GGA-PBEsol gives monoclinic Fe$_{2}$MnCoB$_{4}$ in Pm (1 + 1 superlattice) a net magnetization of 0.54 μB/atom.
When Fe0.3333Co0.3333Ni0.3333 (alloy, Fm-3m) is measured, the saturation moment per atom is 1.7 μB (5 K, SQUID magnetometry). GGA-PBEsol predicts that trigonal FeCoNi in P3m1 has a net magnetization of 1.55 μB/atom.
r²SCAN predicts that hexagonal Ta$_{2}$NbVC$_{4}$ in P$\bar{6}$m2 (1 + 1 superlattice) has a net magnetization of 0.35 μB/atom.
AM05 gives FePt2Ni in Pmmm a net magnetization of 1.02 μB/atom.
GGA-PBEsol gives Fe2NiPtB4 in Pm (2 + 2 superlattice) a net magnetization of 0.05 μB/atom.
GGA-PBE predicts that tetragonal MnNi$_{3}$Al$_{4}$ in P4/mmm has a net magnetization of 0.24 μB/atom.
GGA-PBE predicts that tetragonal FeCo$_{2}$Ni in P4/mmm has a net magnetization of 1.62 μB/atom.
DFT-LDA gives rhombohedral SnPbZrRuO$_{6}$ in R3m (2 + 2 superlattice) a net magnetization of 0.20 μB/atom.
GGA-PBE gives tetragonal ordered EuS$_{0.5}$Te$_{0.5}$ in P4/mmm a net magnetization of 3.50 μB/atom.
DFT-LDA gives cubic Mn$_{2}$RhCo in Fm$\bar{3}$m a net magnetization of 1.98 μB/atom.
WC predicts that tetragonal Ni$_{4}$Co in I4/m has a net magnetization of 0.83 μB/atom.
PBE+D3(BJ) predicts that a 2D sheet of vanadium disulfide (VS$_{2}$) (two layers, turned 180°, S over a hollow) has a net magnetization of 0.29 μB/atom.